Calculated properties

With DFT (LDA), we obtain for Sn4S3Se5 (space group Cm) (-4.5% biaxial strain in the (010) plane) an atomic volume of 22.1 Å³ per atom. Calculations on antiperovskite Ca3SnO (space group Pm-3m) with DFT-PBEsol yield an atomic volume of 21.8 Å³ per atom. Experimentally, Ca3SnO (Pm-3m) has a volume of 22.59 Å³/atom (diffraction). With PET-OMAD-S (machine-learned potential), we obtain for MgHg3ZnTe5 (space group Imm2) ((100)-plane biaxial strain: +0.75%) an atomic volume of 33.2 Å³ per atom. Calculations on Sn4SSe3 (space group Pmmm) with DFT-r2SCAN yield an atomic volume of 26.6 Å³ per atom. Calculations on Ge3Sn (space group P-3m1) with GFN1-xTB (tight binding) yield an atomic volume of 26.2 Å³ per atom. Calculations on Na6CTe (space group P-6m2) with PET-MAD-S 1.6 (machine-learned potential) yield an atomic volume of 25.0 Å³ per atom. Calculations on 3R-MoSSe (space group R3m) with PBE+D3(BJ) yield an atomic volume of 18.3 Å³ per atom. Calculations on Ge5Si11 (space group Pm) (+2% biaxial strain in the (010) plane) with GFN1-xTB (tight binding) yield an atomic volume of 23.3 Å³ per atom. Calculations on PtZnSeTe (space group P4/mmm) with DFT-PBEsol yield an atomic volume of 19.8 Å³ per atom. With DFT-PBE, we obtain for wurtzite InSb an atomic volume of 36.1 Å³ per atom. Experiment gives InSb (F-43m) a volume of 33.98 Å³/atom (diffraction). Calculations on Al12As9SbP2 (space group Pm) ((010)-plane biaxial strain: +2.4%) with GFN1-xTB (tight binding) yield an atomic volume of 22.5 Å³ per atom. With PBE+D3(BJ), we obtain for CdZnSe2 (space group P3m1) an atomic volume of 25.6 Å³ per atom.